Computed values

[PBE+D3(BJ)] monoclinic Ga4Al2P3As3 (Cm): computed direct band gap = 1.019 eV
[PET-MAD-S 1.6+D3(BJ) (machine-learned potential)] orthorhombic Ti3Pt3Ge2Si (C2221): bulk elastic modulus = 169 GPa
[GFN1-xTB (tight binding)] tetragonal Pt7Rh (P4/mmm): mean atomic volume = 17.0 Å³ per atom
[PET-OMat-S (machine-learned potential)] Na3ScF6 (P21/c), +1% biaxial strain in the (001) plane: strain energy per atom = 0.702 meV atom⁻¹, average of the two in-plane principal stresses (tension taken as positive) = 0.815 GPa
[LDA] zinc-blende AlSb, -3% axial strain in the [111] direction: strain energy per atom = 7.637 meV atom⁻¹, σ_uniaxial (tensile > 0) = -2.857 GPa
[Tersoff (force field)] wurtzite SiGe (P63mc): Hill shear modulus = 56.95 GPa, polycrystalline Young's modulus (Hill) = 140.0 GPa, ΔE relative to Pm = 0.94 meV atom⁻¹, ν_H = 0.230, empirical Vickers hardness estimate = 8.599 GPa, longitudinal wave velocity of the polycrystalline aggregate = 6.424 km s⁻¹
[GGA-PBEsol] fluorite-type SrBr2: mean atomic volume = 32.6 Å³ per atom; vs experiment: SrBr2 (P4/n): volume 32.22 Å³/atom (diffraction)
[GGA-PBE] trigonal CdAl2HfO6 (P-3m1): total (electronic + ionic) dielectric constant = 14.9
[r²SCAN+rVV10] orthorhombic Mn5FeSn2 (Amm2): computed band gap = 0.00 eV
[r²SCAN] cubic LaPbAlHfO6 (F-43m): mean atomic volume = 12.3 Å³ per atom
[GGA-PBEsol] tetragonal Hg5S4Te (I-4m2), +1% (100) biaxial strain: mean atomic volume = 27.4 Å³ per atom
[GGA-PBEsol] rock-salt CsCl (Fm-3m), pressurized to 1.5 GPa: a-axis lattice constant = 6.716 Å, crystallographic density D_x = 3.692 g/cc, avg. NN distance r_NN = 3.358 Å, shortest bond length from Cl to its first coordination sphere = 3.358 Å, longest center-to-vertex distance in the Cl coordination polyhedron = 3.358 Å, dilatation ΔV/V = -7.808 %; vs experiment: CsCl (halite type, Fm-3m) at ambient pressure: density 3.23 g/cm³ (high-temperature phase); CsCl (rock-salt, Fm-3m) at ambient pressure: a = 7.1 Å (high-temperature phase, above 445 C)